Simulation summary

## NaCaBi (P4/nmm)
r²SCAN results
heat of formation: -0.83 eV/atom

## rhombohedral CrSc₆Lu₂N₉ (R3̄)
HSE06 results
Young's modulus calculated with HSE06: 392 GPa
G-modulus: 165.2 GPa
HSE06 bulk modulus: 210 GPa

## cubic IrSnRb₂O₆ (Fm3̄m)
HSE06 results
heat of formation: -1.06 eV/atom

## rhombohedral VAlO₃ (R3c)
classical Monte Carlo in a field (on HSE06's couplings and r2SCAN+U's moments) results
maximum volumetric magnetic entropy change for a field change of 5 T: 66 mJ/(cm³ K)
peak magnitude of ΔSM for μ₀ΔH = 5 T: 14.7 J/(kg K)

## rhombohedral GaY₂P₃ (R3m)
r2SCAN+rVV10 results
mean atomic volume: 22.5 Å3/atom

## chalcopyrite copper aluminium disulphide
HSE06 results
calculated VBM–CBM gap: 3.14 eV
observed: band gap = 3.49 eV (chalcopyrite, 300 K, direct, electroreflectance)

## monoclinic HfInPSe₆ (P2₁/c)
r2SCAN+rVV10 results
heat of formation: -0.57 eV/atom

## orthorhombic GaCo₄Mn₂ (Pmmn)
r²SCAN results
mass density: 8.55 g/cm3
ΔE vs. competing phases: 4 meV/atom
cohesive energy Ec: 4.22 eV/atom
DOS at EF: 0.48 per eV per atom

## trigonal Ag₂GaO₄B (P3̄)
r²SCAN results
magnetic moment per atom: 0.00 μB per atom

## SiO2 (I-42d)
PBE0 results
calculated direct gap Eg^dir: 8.52 eV
mass density: 2.34 g/cm3
ΔE vs. competing phases: 27 meV/atom
observed: SiO2 (P42/mnm): optical gap = 8.75 eV (single crystal, 290 K, optical absorption threshold); SiO2 (amorphous): density = 2.27 g/cm³ (300 K)

## tetragonal barium dimolybdate (P4/mmm)
r²SCAN results
mass density: 5.05 g/cm3
ΔE vs. competing phases: 239 meV/atom
cohesive energy Ec: 5.56 eV/atom

## cubic MoV (Pm3̄m)
PBEsol results
mean atomic volume: 14.0 Å3/atom